Calculated properties

Co2TiSi2 in I4/mmm
functional: BEEF-vdW
atomic volume: 13 Å³/atom

Ca2O6SiZr in P4/mmm, 1 + 1 superlattice
functional: SOGGA11-X
atomic volume: 12 Å³/atom

wurtzite GaAs in P63mc
functional: LDA
atomic volume: 22 Å³/atom
lab value: GaAs (F-43m): volume 22.59 Å³/atom (diffraction)

CdHgMg4S2SeTe3 in Cm, 1 + 1 superlattice
functional: GGA-PBEsol
atomic volume: 29 Å³/atom